First-principles data

According to PBEsol, Ag3 Co2 Cu4 In1 in Amm2 (remark: doubtful: the cell and its end members may not have kept one structure) has an energy of mixing from CoAg2Cu2 and CoIn2Cu2 in the I4/mmm structure of -35.89 meV/atom.
According to r2SCAN, F1 O3 P1 Sr1 (001) in P2_1/c (3.4-Å-thick slab) has an ionization potential of 6.87 eV.
At the r2SCAN+rVV10 level, Co3 Mo1 Si5 (11-20) in P3m1 (3.8-Å-thick slab) shows a work function of 4.74 eV.
At the optPBE-vdW level, Ni2 Pu2 Sn1 (100) in P4/mbm (10.5-Å-thick slab) (remark: not the ground state) shows a work function of 3.22 eV.
According to SG4, a neutral nitrogen interstitial defect (N_i) in B1 La1 Pt1 Rh2 in P4/mmm (30 atoms per supercell) has a density of states within about 0.4 eV of the Fermi level of 0.303 states/eV per atom.
According to r2SCAN, Co2 Ga4 Ir1 Ni1 (11-20) in R-3m (8.2-Å-thick slab) has a density of states within about 0.2 eV of the Fermi level of 0.384 states/eV per atom, a spin polarisation near the Fermi level of -9.11 % and a largest spin moment on one atom of 1.501 μB.
At the SCAN+rVV10 level, a (010)-cut slab of Hf1 In2 (thickness ~14 Å, Cd replacing the outermost In atoms) shows a work function of 4.33 eV.
At the HISS level, Cu2 Mg1 Se3 Si1 Te1 (010) in Cm (12.2-Å-thick slab) shows a calculated band gap of 2.91 eV.
According to r2SCAN, Ag1 Al6 (11-20) in R-3m (7.2-Å-thick slab) has a mean distance to the nearest neighbour of 2.744 Å, a distance between the film's outermost nuclei of 5.810 Å and a shortest distance between two atoms of 2.715 Å.
At the r2SCAN level, Pb4 S5 Sn1 (010) in C2/m (8.3-Å-thick slab) shows an electron affinity of 3.19 eV.
At the LDA level, Ag2 Sc1 Y3 (101) in P4/mmm (17.0-Å-thick slab) (remark: doubtful: it includes the strain energy of another functional's geometry) shows a surface energy of 1.35 J/m².
At the PBEsol level, a gold-on-palladium substitution (Au_Pd) (next to 2 Ga, 2 In and 7 Pd) in Ga2 In1 Pd8 in Immm (1 in every 24 substituted) shows a substitution energy of 0.07 eV.
According to r2SCAN, a copper-on-arsenic substitution (Cu_As) in As2 Cd1 in I4_122 (1 in every 16 substituted) has a lattice constant a of 8.073 Å, a lattice constant c of 4.659 Å, a mean distance from the doped site to its 4 nearest neighbours of 2.572 Å and a change in volume per atom of -0.528 %.
According to PBEsol, the (100) surface of K2MgGeS4 in I-42m (7.6 Å film) has a calculated smallest direct gap of 3.023 eV.
At the MACE-MPA-0 (machine-learned potential) level, O1 Ti1 in Fm-3m shows a volume of 9.7 Å³ per atom. When it is measured, the volume is 9.11 Å³/atom (diffraction).
At the DD-RSH-CAM level, a gallium-on-tin substitution (Ga_Sn) in F2 H2 Sn1 in P2_1 (1 in every 6 substituted) shows a calculated gap between filled and empty levels of 4.028 eV and a net spin moment of the cell of 1 μB.
At the r2SCAN level, As1 Ba1 Li2 P1 in Fmm2 shows an elastic Debye temperature of 366.9 K.
At the MACE-MPA-0 (machine-learned potential) level, In substituting for Hg (site 2 of 4) in MgCd2Hg4Te7 in P1 (1 in 8) shows a substitution energy of -0.10 eV.
At the optB88-vdW level, a neutral silicon interstitial (Si_i) in Ga4 Si1 Sr2 Zn3 in P-4m2 (30 atoms per supercell) shows a density of states within about 0.4 eV of the Fermi level of 0.296 states/eV per atom.
According to WC, a neutral cesium vacancy defect (Vac_Cs) (8-fold site) in Cs3 O4 Os1 in I4/mmm (32 atoms per supercell) has a density of states within about 0.4 eV of the Fermi level of 0.522 states/eV per atom, a spin polarisation near the Fermi level of 42.76 %, a net spin moment of the cell of 2.913 μB and a largest spin moment on one atom of 0.406 μB.
According to HSE06, Ba1 In1 Pt2 Sn1 (010) in P2_1/m (4.7-Å-thick slab) has a density of states within about 0.2 eV of the Fermi level of 0.379 states/eV per atom.
According to HSE06, a silicon-on-aluminum substitution (Si_Al) in ordered In0.5Al0.5O in R-3m (1 in every 7 substituted) (remark: doubtful: it includes the strain energy of another functional's geometry) has a substitution energy of 1.41 eV.
According to HSE06, Fe1 Sc1 Zr2 (001) in Pnma (8.5-Å-thick slab) has a work function of 3.48 eV.
According to HSE06, the (010) surface of Ta3TiC3Si in Cm (4.6 Å film) has a density of states within about 0.2 eV of the Fermi level of 0.330 states/eV per atom.
At the HSE06 level, Pt substituting for Bi in rhombohedral BiAlO3 in R3c (1 in 8) shows a substitution energy of 3.94 eV.
According to HSE06, Al1 La1 Nb2 O8 in P2 (remark: doubtful) has a hole mass (harmonic mean over directions) of 2.667 m_e.
According to HISS, Br5 Fr4 Rb1 (001) in Immm (12.8-Å-thick slab) has an ionization potential of 6.52 eV.
According to PBEsol, NiS in P42/mmc has a density of states within about 0.4 eV of the Fermi level of 0.598 states/eV per atom.
At the HSEsol level, the (100) surface of TiAg4 in I4/m (9.6 Å film) shows a work function of 4.43 eV.
According to HSE06, a (110)-cut slab of Ga2 Ir1 Sc1 (~8 Å thick, indexed on the ordered crystal's axes, outermost Sc replaced by Y) has a calculated band gap of 0.00 eV.
According to BEEF-vdW, a neutral P-on-N antisite (site 3 of 4) in CaP2N4 in Cc (28-atom cell, from the pure elements) (remark: doubtful: it includes the strain energy of another functional's geometry) has a defect formation energy of 4.03 eV.
According to SG4, Cu3 Sb1 Se3 Te1 in Cm (remark: doubtful: it includes the strain energy of another functional's geometry) has an energy of mixing from Cu3SbSe4 and Cu3SbTe4 in the I-42m structure of 7.215 meV/atom.